DFT results

formula; symmetry; case; functional; remark; result; observed
TaNbC; P3m1; vanadium incorporated on the niobium sublattice, 16.7% V; r²SCAN; -; "cell length a 3.105 angstrom; cell parameter along the c axis 4.932 angstrom; doped-site bond distance d_avg, averaged over the 3 nearest neighbours 2.096 angstrom; ΔV_atom/V_atom -1.788 %"; -
ordered PbS₀.₅Te₀.₅ (001); C2/m; 14.3 Å film; HSE06; -; calculated band gap E_g 0.97 eV; -
NbMoSi; P-62m; (10-10) surface, 17.9 Å film; LDA; -; electronic density of states near the Fermi level (within about 0.2 eV) 0.534 states/eV per atom; -
MnP-type platinum monogermanide; Pnma; -; PBEsol; -; atomic volume 16.2 Å^3/atom; volume = 16.14 Å³/atom (diffraction)
V₄Al₃; I4/mmm; -; HISS; -; calculated band gap E_g 0.00 eV; -
ordered Sn₀.₇₅Ge₀.₂₅SSe; Pm; -; HSE06+D3; -; calculated smallest direct gap 1.337 eV; -
LaAl₃O₆ (001); C2/c; 10.9 Å film; MS1; -; ionization potential 6.02 eV; -
Mn₃Sn₂; -; film with its surfaces parallel to the (101̄1) planes, about 9 Å thick; HSE06; "not the ground state; doubtful: the result may owe much to the strain of another method's geometry"; workfunction 4.46 eV; -
Al₂C (112̄0); P3̄m1; 7.7 Å film; r²SCAN; -; workfunction 4.62 eV; -
V₆Mo₂Mn; C2/m; -; PBEsol; -; K_0 228 GPa; -
Y₂NiAl₈; P4/mmm; -; BEEF-vdW; -; electronic density of states near the Fermi level (within about 0.4 eV) 0.316 states/eV per atom; -
ordered Hf₀.₂₅Zr₀.₅Ti₀.₂₅O₂; C2/m; neutral titanium on the zirconium site, 36-atom cell, from the pure elements; WC; doubtful: it includes the strain energy of another functional's geometry; formation energy E_f 1.03 eV; -
ordered Mg₀.₂₅Hg₀.₂₅Zn₀.₅S; I4̄2m; copper incorporated on the mercury sublattice, 1 in 4; HSE06; -; "calculated widest gap in the density of states around E_F 2.230 eV; calculated E_gap (HOMO-LUMO) 0.000 eV; largest on-site spin moment 0.359 Bohr magnetons"; -
Sr₃AlO; Pm3̄m; -; mBEEF; -; electronic density of states near the Fermi level (within about 0.4 eV) 0.656 states/eV per atom; -
AgCu4Al2; I4/mmm; (100) surface, 6.0 Å film; r²SCAN; doubtful: the cells may differ in a second way, such as a distortion that only some of them made, so their differences needn't come from the stated change; E_surf 1.64 J/m2; -
Sr₃Ga₃N₅; P1̄; neutral gallium vacancy defect (site 1 of 3), 44-atom cell, from the pure elements; r²SCAN; -; formation energy E_f 5.36 eV; -
Cd₄HgZnTe₆; Cm; -; vdW-DF3-opt2; -; "calculated widest gap in the density of states around E_F 0.247 eV; calculated E_gap (HOMO-LUMO) 0.247 eV"; -
Nb5Te4; I4/m; (110) surface, 7.3 Å film; HSE06; -; electronic density of states near the Fermi level (within about 0.2 eV) 0.392 states/eV per atom; -
LaCuS₂ (112̄0); P3m1; 6.1 Å film; HSE12; -; electron affinity 2.29 eV; -
LiLuSe₂; R3̄m; -; HISS; -; atomic volume 22.2 Å^3/atom; -
Ca₂BiAsO₆; Cmc2₁; zirconium incorporated on the bismuth sublattice, 1 in 4; HSE06; -; ΔE_sub -4.47 eV; -
SrPtIn; P-62m; (10-10) surface, 19.7 Å film; SOGGA; -; workfunction 2.53 eV; -
Sr3IrC3P2N; Pm; -; r²SCAN; -; atomic volume 21.7 Å^3/atom; -
Cu3NiTeSe3; R3m; -; r²SCAN; -; K_0 31 GPa; -